{"compound": "β-GaS", "method": "r2SCAN", "ΔE_f [eV atom⁻¹]": -0.8, "experiment": "formation enthalpy -210 kJ/mol (298 K)"}
{"compound": "Os5NiLu3", "space_group": "No. 166", "method": "PBE", "ΔE_f [eV atom⁻¹]": -0.4}
{"compound": "Sn2InBr5", "space_group": "No. 140", "method": "HSEsol", "ΔE_f [eV atom⁻¹]": -0.8}
{"compound": "GaPtMg", "space_group": "No. 216", "method": "r2SCAN", "ΔE_f [eV atom⁻¹]": -0.7}
{"compound": "LiMg2FeO4", "space_group": "I4/mmm", "method": "r2SCAN+U", "ΔE_f [eV atom⁻¹]": -2.5}
{"compound": "PaCo2Si2", "space_group": "I4/mmm", "method": "r2SCAN", "ΔE_f [eV atom⁻¹]": -0.7}
{"compound": "stannite SnCdCu2S4", "space_group": "No. 121", "method": "r2SCAN+rVV10", "ΔE_f [eV atom⁻¹]": -0.5}
{"compound": "NaAlP8", "space_group": "P-1", "method": "r2SCAN+rVV10", "ΔE_f [eV atom⁻¹]": -0.2}
{"compound": "BeCo3Re2", "space_group": "No. 194", "system": "without spin polarization", "method": "r2SCAN", "ΔE_f [eV atom⁻¹]": 0.0}
{"compound": "RbZnSb", "space_group": "P4/nmm", "method": "r2SCAN", "ΔE_f [eV atom⁻¹]": -0.4}
{"compound": "Nb2ZrGe2", "space_group": "No. 127", "method": "r2SCAN", "ΔE_f [eV atom⁻¹]": -0.6}
{"compound": "AlBaSiH", "space_group": "No. 156", "method": "HSE06", "ΔE_f [eV atom⁻¹]": -0.5}
{"compound": "ZnCd3Te2Se2", "space_group": "No. 5", "method": "r2SCAN", "ΔE_f [eV atom⁻¹]": -0.7}
{"compound": "TlCdPtSr5", "space_group": "No. 46", "method": "r2SCAN", "ΔE_f [eV atom⁻¹]": -0.5}
{"compound": "GaOs", "space_group": "No. 221", "system": "without spin polarization", "method": "PBE", "ΔE_f [eV atom⁻¹]": 0.1}
{"compound": "WSe2", "space_group": "No. 156", "method": "PBE", "ΔE_f [eV atom⁻¹]": -0.4, "experiment": "WSe2 (P63/mmc): formation enthalpy -185.3 kJ/mol (298 K)"}
{"compound": "Ta3B2As2", "space_group": "No. 187", "method": "PBE", "ΔE_f [eV atom⁻¹]": -0.6}
{"compound": "NaSe", "space_group": "No. 189", "method": "HSE06", "ΔE_f [eV atom⁻¹]": -0.9, "experiment": "formation enthalpy -194.2 kJ/mol, or -1.006 eV/atom"}
{"compound": "CrAlYS4", "space_group": "No. 82", "method": "r2SCAN+rVV10", "ΔE_f [eV atom⁻¹]": -1.5}
{"compound": "Au6GdSi2", "space_group": "No. 139", "method": "PBE", "ΔE_f [eV atom⁻¹]": -0.4}
{"compound": "MoO3", "space_group": "No. 129", "method": "r2SCAN+U", "ΔE_f [eV atom⁻¹]": -1.9, "experiment": "MoO3 (orthorhombic, Pnma): formation enthalpy -745.17 kJ/mol (298.15 K, combustion calorimetry)"}
{"compound": "LiKGeF6", "space_group": "No. 163", "method": "HSEsol", "ΔE_f [eV atom⁻¹]": -2.9}
{"compound": "NiMgLa2O6", "space_group": "No. 148", "method": "r2SCAN+U", "ΔE_f [eV atom⁻¹]": -2.8}
{"compound": "Li3BN2", "space_group": "No. 139", "method": "r2SCAN+rVV10", "ΔE_f [eV atom⁻¹]": -0.9, "experiment": "Li3BN2 (P42/mnm): formation enthalpy -534 kJ/mol (give or take 0.029)"}
{"compound": "Ta3Li2N5", "space_group": "No. 12", "method": "r2SCAN", "ΔE_f [eV atom⁻¹]": -1.3}
{"compound": "Ga2MgTe4", "space_group": "No. 121", "method": "rev-vdW-DF2", "ΔE_f [eV atom⁻¹]": -0.4}
{"compound": "CsCd2AlTe4", "space_group": "C2221", "method": "r2SCAN", "ΔE_f [eV atom⁻¹]": -0.7}
{"compound": "Ga4Zr", "space_group": "No. 123", "system": "without spin polarization", "method": "PBE", "ΔE_f [eV atom⁻¹]": -0.4}
{"compound": "monoclinic MnNiLa2O6", "method": "r2SCAN+U", "ΔE_f [eV atom⁻¹]": -2.8}
{"compound": "LiPdGaF6", "space_group": "P-31c", "method": "r2SCAN", "ΔE_f [eV atom⁻¹]": -2.5}
{"compound": "Al7NiV2", "space_group": "No. 139", "method": "r2SCAN", "ΔE_f [eV atom⁻¹]": -0.4}
{"compound": "Ba2FeO4", "space_group": "P21/c", "method": "r2SCAN", "ΔE_f [eV atom⁻¹]": -2.4}